Computed values

SrLa2PbO6 in R-3 / HSE / calculated band gap: 4.0 eV
Ag5Pt2 in I4/mmm, on the lattice of Ag5Cu2 / GGA-PBEsol / calculated band gap: 0.0 eV
Ti5Mo3 in P4/mmm, -2.25% uniaxial strain along [001], other dimensions held / HSE / calculated band gap: 0.0 eV [measured: unstrained Ti0.625Mo0.375 (alloy, bcc, Im-3m): band gap = 0 eV (a metal, no gap)]
KAuPSe3 in C2/m, +2.4% uniaxial strain along [100] / HSE / calculated band gap: 2.0 eV [measured: unstrained KAuPSe3 (C2/m): band gap = 1.93 eV (powder, 295 K, diffuse reflectance absorption edge)]